## C₄H₁₂Cl₂CoN₂₀ (space group P4nc, #104), under 16 GPa
DD-RSH-CAM results
largest on-site spin moment: 0.912 μ_B

## Ba₆Ni₅O₁₅ (space group R32, #155)
DFT (PBEsol) results
largest on-site spin moment: 1.510 μ_B

## KV2S2O (space group P4/mmm), +0.8% biaxial strain in the (001) plane
HSE03 results
largest on-site spin moment: 1.769 μ_B

## BiFeO₃ (bismuth ferrite) (space group P4mm, #99)
r2SCAN+rVV10 results
largest on-site spin moment: 3.935 μ_B
50th-percentile optical transition energy: 5.411 eV
measured: BiFeO3 (perovskite, R3c): ordered moment 3.7 μB (for Fe, neutron diffraction)

## MnGeF₄ (space group C2/c, #15)
DFT (r2SCAN) results
largest on-site spin moment: 4.600 μ_B

## SrFeBi2O6 (space group R3), +3% uniaxial strain along [0001]
hybrid DFT (HSE06) results
largest on-site spin moment: 4.183 μ_B

## CaLa₂RhO₆ (space group R-3, #148)
HSE12 results
largest on-site spin moment: 0.775 μ_B

## MnNiV₂O₇ (space group C2, #5)
PBE0 results
remark: not the ground state
largest on-site spin moment: 4.508 μ_B

## Ce2Se2BrCl (space group P-4m2)
HSE12s results
largest on-site spin moment: 0.984 μ_B

## NaCuMnSe₂ (space group Cm, #8), +1.6% (001) biaxial strain, out-of-plane dimension fixed
DFT (r2SCAN) results
largest on-site spin moment: 4.273 μ_B
energy difference ΔE with respect to the unstrained lattice: 3.677 meV/atom
average in-plane stress (tensile positive): 1.762 GPa

## NiTa2O6 (space group Cmmm)
rMS-RPBEl results
remark: not the ground state
largest on-site spin moment: 1.648 μ_B
measured: NiTa2O6 (P42/mnm): ordered moment 1.93 μB (for Ni, at 2 K, by neutron diffraction, on a powder)

## α-nickel molybdate (space group C2/m, #12)
hybrid DFT (HSE06) results
largest on-site spin moment: 1.744 μ_B
measured: ordered moment 1.45 μB (for Ni, 1.5 K, neutron powder diffraction)